SrHfS3 (strontium hafnium sulfide) in P3m1 was studied in PBEsol, where its formation energy equals -1.65 eV/atom. B2 NiAl in Pm-3m was studied in r2SCAN (remark: without LO-TO splitting), where its maximum zone-center phonon frequency (no LO-TO splitting) equals 311 cm-1. Within rSCAN, rock-salt YAs in Fm-3m (-2.25% uniaxial strain along [001]) is found to have a calculated band gap of 0.00 eV. Within PET-OMAD-S+D3(BJ) (machine-learned potential), 4H-tin(IV) sulfide in P6_3mc is found to have a mean atomic volume of 21.1 Å^3/atom. Within GFN1-xTB (tight binding), AsIn2P in R3m (biaxial ε∥ = -1.2%, (11-20) plane) is found to have a mean atomic volume of 26.9 Å^3/atom. Within PBE, Al6NbTi in Cmmm is found to have a formation energy of -0.41 eV/atom. Na2S (disodium sulfide) in P6_3/mmc (at 8 GPa) was studied in LDA, where its directionally averaged hole effective mass (harmonic mean) equals 0.513 m0. Within SevenNet-l3i5 (machine-learned potential), Li2NbO6Sb in R-3 is found to have a wavenumber of the lowest-lying optical phonon at the Brillouin zone centre (negative if imaginary) of 125.3 cm-1. GeO8Si3 in Immm (biaxial ε∥ = +3%, (010) plane) was studied in r2SCAN (remark: without LO-TO splitting), where its maximum zone-center phonon frequency (no LO-TO splitting) equals 889 cm-1. WMoCuAl5 in P4/mmm was studied in PBE, where its DOS near EF (about ±0.2 eV) equals 0.124 states/eV per atom. Within PBE, CoFe6Ge6Hf4 in Im-3m is found to have a largest atomic spin magnetic moment of 0.990 μB. Within SevenNet-0 (machine-learned potential), HfO8Zr3 in P-4m2 ((110)-plane biaxial strain: +3%, cell clamped out of plane) is found to have a strain energy of 21.98 meV atom⁻¹ and a mean in-plane normal stress in the tension-positive convention of 9.360 GPa. A 2D sheet of Bi2STe2 (uniaxial ε = +3.6% along the shortest lattice translation) was studied in RPBE+D3, where its electron affinity χ equals 4.63 eV. Cl4PbSr in P4/nmm was studied in vdW-DF-C09, where its wavenumber of the lowest-lying optical phonon at the Brillouin zone centre (negative if imaginary) equals -53.81 cm-1. Nb4AsP3 in Pmm2 (-2% biaxial strain in the (001) plane) was studied in SCAN, where its DOS near EF (about ±0.2 eV) equals 0.149 states/eV per atom. C2TaZr in R-3m was studied in LAK, where its DOS near EF (about ±0.2 eV) equals 0.254 states/eV per atom and its Fermi-surface average of vF equals 8.170 10⁵ m/s. SbZn5 in R32 was studied in PBE, where its unit-cell parameter a equals 4.490 angstrom, its lattice constant c equals 20.49 angstrom, its theoretical density equals 6.248 g/cc and its mean distance to the closest neighbouring atom equals 2.670 angstrom. Mn2Nb2ScTa in Imm2 (biaxial ε∥ = -1%, (001) plane) was studied in PBEsol, where its unit-cell parameter a equals 5.044 angstrom, its cell parameter along the b axis equals 5.329 angstrom, its lattice constant c equals 7.037 angstrom, its theoretical density equals 9.157 g/cc, its mean distance to the closest neighbouring atom equals 2.641 angstrom and its distance from niobium to the closest atom in its first coordination shell equals 2.535 angstrom. Within PBEsol, GeHfO4 in P6_3mc is found to have a calculated band gap of 4.62 eV. CGe2Pb2Ta in P3m1 was studied in PBE, where its mean atomic volume equals 23.0 Å^3/atom. Within PBE, Sr3Ru2O7 in I4/mmm (-2.25% uniaxial strain along [110]) is found to have a net magnetic moment μ of 0.32 μB/atom. Co6LaSn4Y in P6/mmm was studied in BLYP, where its mean atomic volume equals 18.9 Å^3/atom. Within vdW-DF2, PtSe4V in C2/m is found to have a net magnetic moment μ of 0.21 μB/atom. Ge2HfO8Si in Cmm2 was studied in LDA (remark: without LO-TO splitting), where its maximum zone-center phonon frequency (no LO-TO splitting) equals 879 cm-1. Hf3O8Zr in P-4m2 (biaxial ε∥ = +1%, (110) plane) was studied in PET-OMAD-S (machine-learned potential), where its mean atomic volume equals 11.1 Å^3/atom. Within r²SCAN+rVV10, CrF2 (chromium difluoride) in P2_1/c (biaxial ε∥ = -1.2%, (100) plane) (remark: without LO-TO splitting) is found to have a maximum zone-center phonon frequency (no LO-TO splitting) of 522 cm-1. Al3As3GaP in R3m (biaxial ε∥ = -1%, (0001) plane) was studied in PBE, where its unit-cell parameter a equals 3.975 angstrom, its lattice constant c equals 39.52 angstrom, its theoretical density equals 3.743 g/cc, its mean distance to the closest neighbouring atom equals 2.432 angstrom, its distance from aluminum to the closest atom in its first coordination shell equals 2.388 angstrom and its maximum distance from Al to its first-shell neighbors equals 2.479 angstrom. Within PBE, CsK3Hg4Sb4 in P2/m is found to have a distance from mercury to the closest atom in its first coordination shell of 2.819 angstrom and a maximum distance from Hg to its first-shell neighbors of 2.853 angstrom. AlN2Sc in C2/m was studied in PBE, where its mean atomic volume equals 10.0 Å^3/atom. L12 Fe3Pt in Pm-3m (+2.4% biaxial strain in the (001) plane, other dimensions held) was studied in r2SCAN, where its DOS near EF (about ±0.2 eV) equals 0.926 states/eV per atom, its Fermi-surface average of vF equals 3.053 10⁵ m/s, its spin polarisation of the electronic states near the Fermi level equals -78.54 % and its largest atomic spin magnetic moment equals 3.070 μB. In experiments on unstrained Fe3Pt (Pm-3m), the ordered moment is 2.7 μB (for Fe). LaScO3 (lanthanum scandium oxide) in P3m1 was studied in PBE (remark: doubtful: the cell is unstable against strain in DFT), where its elastic stiffness coefficient c11 equals 181.8 GPa, its elastic stiffness coefficient c12 equals 135.2 GPa, its elastic stiffness coefficient c13 equals 63.71 GPa, its elastic stiffness coefficient c33 equals 110.5 GPa and its elastic stiffness coefficient c44 equals 54.20 GPa. Within PBE, GaInSb2 in P3m1 (biaxial ε∥ = -1%, (0001) plane) is found to have a strain energy of 1.941 meV atom⁻¹ and a mean in-plane normal stress in the tension-positive convention of -0.904 GPa.